## hydroxyl-terminated α-Al2O3(0001) (15.3 μ-OH/nm²), band of the rock of CH3 bonded to Si (mixed with the bend of OH bonded to two Al; the 2nd highest in wavenumber of 3 such; 2 modes per cell) at the reacting site after the step O-H* + SiMe3Cl → O-SiMe3* + HCl, cell area 1.4 nm²
rev-vdW-DF2 results
remark: such values missed their lab check in r2SCAN+rVV10; the product may have lower forms
intensity-weighted band center in the harmonic approximation: 750 cm-1

## gas-phase reaction Cr(CO)5(PMe3) → Cr(CO)4(PMe3) + CO
PBE0-D3(BJ) results
Cr-C bond distance to the departing ligand in the reactant complex: 1.875 angstrom
summed Wiberg-Mayer bond order to the departing ligand: 0.81
relaxed force constant of the breaking bond: 257 N/m
net charge on the dissociating ligand in the undissociated reactant from Bader analysis: -0.26 e
electronic dissociation energy with fragments kept at their geometries in the reactant: 209 kJ mol⁻¹

## tetragonal AsCdPd5 [P4/mmm, #123]
r2SCAN results
lattice parameter a: 4.005 angstrom
c: 7.040 angstrom
expt.: a = 3.976, c = 6.987 Å (powder XRD)

## Ru(0001) (clean surface), Br atom (bonded to 3 Ru of the surface) of reacted HBr (split into Br (on Ru) and H (on Ru)), surface concentration Γ = 0.99 nm⁻²
r2SCAN+rVV10 results
remark: other products may be lower
Br(adsorbate)-Ru(surface) bond distance: 2.59 angstrom
height relative to the topmost heavy atom of the surface before adsorption: 2.1 angstrom

## amorphous indium gallium tin oxide (In:Ga:Sn = 4:1:1 in atomic ratio) with interstitial hydrogen, charge +1, H bonded to an O whose In neighbours lie at 2.21, 2.22, 2.35 Å, next O at 1.75 Å from the H
r2SCAN results
remark: a learned potential made the glass; this method's wavenumbers just missed their lab check
O-H stretching mode frequency (harmonic): 3203 cm-1
O-H bond length: 0.990 angstrom
Bader charge on H: 0.62 e

## the gas-phase reaction SiH3(NSi2H6) → SiH2(NSi2H6) + H, NSi2H6: disilylamido
PBE0-D3(BJ) results
Si-H bond distance to the departing ligand in the reactant complex: 1.487 angstrom
summed Wiberg-Mayer bond order to the departing ligand: 0.94
relaxed force constant of the breaking bond: 280 N/m
net charge on the dissociating ligand in the undissociated reactant from Bader analysis: -0.68 e
electronic dissociation energy with fragments kept at their geometries in the reactant: 390 kJ mol⁻¹

## bare W(110), tetrakis(ethylmethylamido)hafnium adsorbed on a full inhibitor layer of bis(dimethylamino)dimethylsilane (bound by SiMe2(NMe2)2 → SiC4H12N* + C2H6N*; 1.3 per nm²), less one molecule per cell,, 1.48 nm² cell
r2SCAN+rVV10 results
d_min(N_molecule–W_surface): 2.27 angstrom
d_min(Hf_molecule–W_surface): 3.08 angstrom
precursor Hf height relative to the top of the undisturbed layer (highest heavy atom): -0.6 angstrom
net molecular charge in the adsorbed state (Bader partitioning): -0.29 e

## amorphous In-Ga-Zn oxide (In:Ga:Zn = 4:2:3), O atom (bonded to 1 In, 2 Ga and 1 Zn; 2.89 Å from the defect) at an O vacancy (charge +2; the missing O was bonded to 2 In, 1 Ga and 1 Zn; nearest metals Ga at 2.1 Å, In at 2.4 Å, In at 2.5 Å, Zn at 2.7 Å and In at 3.0 Å)
r2SCAN results
remark: such values missed their lab check; a learned potential made the glass
electric quadrupole coupling constant C_Q of the O-17 nucleus: -1.82 MHz
ηQ: 0.69

## gas-phase dissociation hmds → (CH3)3SiN + SiMe3, parent molecule: bis(trimethylsilyl)aminyl radical
PBE0-D3(BJ)//ωB97X-D3(BJ) results
remark: not checked against measurements
BDE at 0 K: 4.26 eV

## amorphous In-Ga-Zn oxide (In:Ga:Zn = 2:1:2), In atom (bonded to 6 O; 3.91 Å from the defect) at an O vacancy holding one H (charge +1; as H on metal; the missing O was bonded to 3 In and 1 Ga; nearest metals Ga at 1.8 Å, In at 2.4 Å, In at 2.5 Å, In at 2.5 Å and Ga at 3.6 Å)
HSE06 on r2SCAN geometries results
remark: such values missed their lab check, which had only other elements; a learned potential made the glass
¹¹⁵In quadrupolar coupling constant C_Q: -137 MHz

## RhBi2 [P21/c], r2SCAN structure, axes b < a < c
LAK + Boltzmann transport with a constant mean free path results
remark: not checked against measurements
orbital contribution to the transverse MR ratio (3-axis avg., B·λ = 100 T·nm): 2.7 %
orbital contribution to the transverse MR ratio (3-axis avg., B·λ = 1000 T·nm): 120 %
orbital LMR at B × MFP = 100 T nm (mean of three axes): 0.97 %
orbital LMR at B × MFP = 1000 T nm (mean of three axes): 18 %

## ZnO [P63mc], interstitial Na at the prismatic stacking fault on (11-20), with a shift of 1/2[1-101], charge +1
HSE06 on r2SCAN geometries results
remark: not checked against measurements
E_seg at the most favorable fault site, negative for attraction to the fault: -1.607 eV

## perovskite SrTiO3:Ba (3 Ba_Sr per 4 f.u.), lowest arrangement found, (001) film at -3% biaxial strain, space group P4mm
HSE06 on r2SCAN+rVV10 geometries results
remark: not checked against measurements; for one orientation of the dopants
calculated band gap: 3.44 eV

## bixbyite indium(III) oxide, Tc substituting for In, lowest-energy structure taken separately for each charge
r2SCAN results
remark: the supercell may bias an open shell's anisotropy; not checked against measurements
minimum principal component of the elastic dipole tensor, charge state +2, Fermi level at the valence band maximum (positive for expansion): -4.0 eV
elastic dipole tensor, middle principal component, q = +2, EF at VBM, positive if the defect expands the lattice: -3.5 eV
largest principal value of the elastic dipole tensor in charge state +2 with the Fermi level at the VBM (positive for lattice expansion): -3.1 eV

## tetragonal hafnium orthosilicate (HfSiO4) [I41/amd, #141], Al substituting for Si, charge 0, spin 1/2, about Cs symmetry, nucleus: O with 1 Si at 1.63 Å and 2 Hf at 2.11 to 2.30 Å, 2.79 Å from the atom with the most spin, mean of 2 alike
HSE06 results
remark: a lower, rearranged state exists
isotropic hyperfine interaction with the oxygen-17 nucleus: -4.62 MHz
¹⁷O anisotropic hfi parameter (A∥ − a)/2: -5.30 MHz
oxygen-17 quadrupole coupling constant (QCC): 2.94 MHz
quadrupolar asymmetry parameter ηQ: 0.88
Voronoi spin population of the atom: 0.028 electrons
PAW-sphere s spin population of the atom: 0.001 electrons

## zero-bias junction of w-Al0.67Sc0.33N(0001) with Ti-terminated TiN(111) on both sides, 8 cation planes thick, ordered alloy with zigzag chains of the rarer cation, at -1% biaxial strain, rock-salt TiN strained to fit the film, abrupt single-domain model, planes counted from the interface that the polarization points away from
r2SCAN+rVV10 results
remark: not checked against measurements; the electrode is strained by up to 6.5%
mean Bader charge per cation in cation plane 7: 2.22 e
mean Bader charge per cation in cation plane 8: 1.75 e

## Si(100)-(2×1) with one OH and one H on each dimer (OH all on the same side of the row) and adsorbed CF3, 0.85 intact molecules per nm²
r2SCAN+rVV10 results
remark: not checked against measurements; at best metastable, as a reacted form is lower in r2SCAN+rVV10; a bond of the surface opens
energy of adsorption, negative when adsorption is favorable: -0.93 eV

## gas-phase reaction Zr(NMe2)4 + H2S → Zr(NMe2)3(SH) + HNMe2
PBE0-D3(BJ) results
remark: not checked against measurements
enthalpy of reaction at 298 K: -49.5 kJ mol⁻¹
ΔrS(298 K, 1 bar): 23 J/(mol K)

## quartz (silicon dioxide) [P3221, #154], F-H pair (F_i–H_i), charge -1, spin 1/2, about C1 symmetry, nucleus: O with 2 Si at 1.60 to 1.62 Å, 2.57 Å from the atom with the most spin, the higher in isotropic coupling's size of 2 such
HSE06 results
remark: this charge is never the stable one
atomic p spin population ρp (PAW sphere): 0.010 electrons

## clean TiN(100), reaction Mo(MeCp)(CO)2(NO) → Mo(MeCp)(CO)2* + NO* (Mo(MeCp)(CO)2(NO) = dicarbonyl(methylcyclopentadienyl)(nitrosyl)molybdenum), 1.16 nm² supercell
r2SCAN+rVV10 results
remark: this method missed its lab check on barriers; a structure isn't fully relaxed
activation barrier from the adsorbed state: 1.67 eV
ΔETS (vs. separated reactants): -1.28 eV

## unpassivated, adsorbate-free Si(001) surface, 2×1, reaction AsH2C(CH3)3(g) → AsHC(CH3)3* + H* (dissociative adsorption; AsHC(CH3)3 goes to the Si atom and H to the Ge atom) at neighbouring atoms of two dimers in one row (bare Si and bare Ge), 2.36 nm² surface cell
r2SCAN+rVV10 results
ZPE contribution to the surface reaction barrier Ea, referenced to the adsorbed reactant: -0.10 eV
change in the transition-state energy on including ZPE, versus separated reactants: -0.07 eV
ZPE contribution to the adsorption energy of the precursor state before reaction: 0.03 eV

## InGaZnO4 in the amorphous phase, O atom (bonded to 1 In, 1 Ga and 1 Zn; to 1 In, 1 Ga and 2 Zn without the defect; 2.49 Å from the defect) at an O vacancy (charge 0; the missing O was bonded to 2 Ga and 1 Zn; nearest metals In at 2.1 Å, Zn at 2.1 Å, Ga at 2.2 Å, Ga at 2.9 Å and In at 3.2 Å)
HSE06 on r2SCAN geometries results
remark: such values missed their lab check; a learned potential made the glass
electric quadrupole coupling constant C_Q of the O-17 nucleus: 4.28 MHz

## La3Ni4Si4 [Immm], r2SCAN structure, axes a < b < c
LAK + Boltzmann transport with a constant mean free path results
remark: the same calculation in r2SCAN missed its lab check
1/(e·abs(mean RH)) at 295 K: 3.24 ×10²² cm⁻³
Hall mobility at 295 K divided by the mean free path in nm: 1.19 cm²/(V s)

## asymmetric 48.9° grain boundary (1 -4 0)/(-10 -2 7) (Σ51) in L12 Al3Sc
LAK + Landauer transport results
remark: the same calculation in r2SCAN missed its lab check on pure metals' clean boundaries
specific resistance: 2.04 fΩ m²
⟨R⟩ for electrons impinging from the (1 -4 0) grain: 54.3 %
⟨R⟩ for electrons impinging from the (-10 -2 7) grain: 53.3 %
area-normalized Landauer conductance: 0.2642 ×10¹⁵ S/m²

## InAs (space group F-43m) doped with 5.6×10²⁰ cm⁻³ Bi occupying 3.12% of the As sublattice, periodic dopant array, charge state q = 0, cell fixed to the undoped r2SCAN+rVV10 lattice, no SOC
HSE06 on r2SCAN geometries results
remark: not checked against measurements
impurity potential seen by electrons 1.27 eV from EC at a crystal momentum transfer of 0.90 Å⁻¹ (rms matrix element × V_cell): 60 eV Å³

## rutile TiO2 [P42/mnm], interstitial H, charge 0, spin 1/2, about C1 symmetry, nucleus: Ti with 6 O at 1.88 to 2.02 Å, 2.83 Å from the atom with the most spin
DD-PBE0 on HSE06 geometries results
remark: not checked against measurements
⁴⁷Ti quadrupolar coupling constant: 24.3 MHz

## ferroelectric lithium tantalate, B substituting for Li, chemical potentials referenced to the elemental phases
r2SCAN with HSE06 band edges results
remark: not checked against measurements
defect formation energy E^f for a mid-gap Fermi level: 0.21 eV
most stable charge state with the Fermi level at midgap: 2 e

## gaseous CoCl2, name: cobalt dichloride
binary-encounter-Bethe (BEB) theory on Hartree-Fock orbitals with an ωB97M-V threshold results
remark: not checked against measurements; Hartree-Fock's electronic state may differ from DFT's
Maxwellian electron-impact ionization rate coefficient at Te = 2 eV: 1.6e-16 m³/s
Maxwellian electron-impact ionization rate coefficient at Te = 3 eV: 1.6e-15 m³/s
Maxwellian electron-impact ionization rate coefficient at Te = 5 eV: 1.1e-14 m³/s
Maxwellian electron-impact ionization rate coefficient at Te = 10 eV: 6.2e-14 m³/s

## a-In–Ga–Zn–O with cation ratio In:Ga:Zn = 4:1:1, O atom (bonded to 1 In, 2 Ga and 1 Zn; 3.80 Å from the defect) at interstitial H (charge -1; as a hydroxyl; nearest metals Zn at 2.3 Å, Ga at 2.5 Å, In at 2.5 Å, Zn at 2.7 Å and Ga at 2.8 Å)
r2SCAN results
remark: such values missed their lab check; a learned potential made the glass; it may ionize in a larger cell; metals trap two of the electrons, and in HSE06 such forms are almost never as stable as charge +1
electric quadrupole coupling constant C_Q of the O-17 nucleus: -2.36 MHz
ηQ: 0.77

## Re adatom on free-standing 1L 1H-MoS2 with one top-face S atom exchanged for O
r2SCAN+rVV10 results
remark: this method missed its lab check; a second code binds it more weakly
binding strength at the deepest site, measured from the isolated atom (positive if bound): 3.47 eV
penetration transition-state energy vs. free atom: -0.27 eV

## InP (space group F-43m) doped with 7.3×10²⁰ cm⁻³ C occupying 3.7% of the In sublattice, periodic array of neutral dopants, at the undoped r2SCAN+rVV10 lattice, site symmetry 3m, no spin-orbit coupling
TASK on r2SCAN geometries results
remark: not checked against measurements; another form is close in energy, and other methods may prefer it
calculated ⟨E⟩ − Ev of the minority-spin impurity band in the bandgap: 1.30 eV
calculated lower edge of the minority-spin impurity band in the gap relative to the VBM: 0.98 eV
calculated height of the minority-spin in-gap dopant band top above the VB edge: 1.42 eV
occupied fraction of the minority-spin impurity band in the gap: 0.0 %
percentage carbon character of the dopant-induced in-gap band in the minority spin channel: 27 %
projection of the spin-down (minority) in-gap impurity band onto the atoms adjacent to C: 18 %

## gas-phase protolysis WH2Cp2 + HCOOH → WH(HCOO)Cp2 + H2
PBE0-D3(BJ)//ωB97X-D3(BJ) results
remark: the same calculation in ωB97M-V missed its lab check on activation energies
activation enthalpy ΔH‡ at 298 K for the singlet pathway from isolated reactants: 148.3 kJ mol⁻¹